Computed values

r2SCAN+U gives LiNi3FeO5 [Cm] a volume of 9 Å³/atom.
r2SCANh predicts that BaBiO2F [Cmcm] has a volume of 20 Å³/atom.
r2SCAN+rVV10 predicts that Ag3FeI6 [R-3] has a volume of 31 Å³/atom.
PBE0 predicts that BaSr2F6 [P-3m1] has a volume of 18 Å³/atom.
r2SCAN gives HfZr2Bi3 [Cmcm] a volume of 25 Å³/atom.
PBE gives inverse trirutile Cr2WO6 a volume of 11 Å³/atom. In experiments on it, the volume is 10.28 Å³/atom (diffraction).
optB86b-vdW predicts that PbSb [Fm-3m] has a volume of 32 Å³/atom.
PBE predicts that KAgO [I4/mmm] has a volume of 23 Å³/atom. In experiments on KAgO (I4/mmm), the volume is 22.40 Å³/atom (diffraction).
r2SCAN predicts that AgTe3 [P21212] has a volume of 34 Å³/atom. When AgTe3 (R3m) is measured, the volume is 28.44 Å³/atom (diffraction).
r2SCAN gives BaCu2S4 [P42/mnm] a volume of 22 Å³/atom.
r2SCAN predicts that NaGdAg6O8 [Pm-3] has a volume of 13 Å³/atom.
r2SCAN+U+rVV10 gives Ac2NiO4 [Immm] a volume of 16 Å³/atom.
r2SCAN+D4 predicts that POBr3 [Pnma] has a volume of 28 Å³/atom. In experiments on it, the volume is 29.13 Å³/atom (diffraction).
r2SCAN+rVV10 gives ZnMnS2 [P3m1] a volume of 20 Å³/atom.
PBE gives PrPt [Pnma] a volume of 25 Å³/atom.
r2SCAN predicts that K2Cd2Te3 [Imm2] has a volume of 35 Å³/atom.
r2SCAN gives CeMg2Ni [Cmcm] a volume of 22 Å³/atom.
r2SCAN gives Fe4AlGe3 [R3] a volume of 13 Å³/atom.
r2SCAN predicts that MnFeBeB [Pmn21] has a volume of 9 Å³/atom.
r2SCAN gives ThMnCoSi2 [I4/mmm] a volume of 17 Å³/atom.
r2SCAN gives KSb4F13 [I-4] a volume of 16 Å³/atom. In the lab, KSb4F13 (I4/m) shows a volume of 16.42 Å³/atom (diffraction).
r2SCAN predicts that Na5La6O6Br13 [P2] (no spin) has a volume of 25 Å³/atom.
r2SCAN gives Cu3TaTe3S [R3m] a volume of 25 Å³/atom.
r2SCAN gives Cs7Rb3Ag2Au8 [P4/mmm] (no spin) a volume of 38 Å³/atom.
r2SCAN gives CsCuSe4 [P21] a volume of 31 Å³/atom.
HSE06 predicts that K2Sn2O3 [I213] has a volume of 21 Å³/atom. Measurements on K2Sn2O3 (R-3m) find a volume of 21.28 Å³/atom (diffraction).
HSE06 predicts that KAl(SO4)2 [P-3m1] has a volume of 14 Å³/atom. As measured, KAl(SO4)2 (P321) has a volume of 12.72 Å³/atom (diffraction).
PBE predicts that Rb3Yb2H7 [I4/mmm] has a volume of 20 Å³/atom.
r2SCAN+rVV10 predicts that ZrBr3 [P63/mcm] has a volume of 31 Å³/atom.
r2SCAN predicts that Na2MgZnN2 [P-4m2] has a volume of 13 Å³/atom.
r2SCAN+rVV10 predicts that K5Sc3Mo2S10 [C2/m] has a volume of 22 Å³/atom.
r2SCAN gives Ca9Ag2Al7 [Pmmm] a volume of 31 Å³/atom.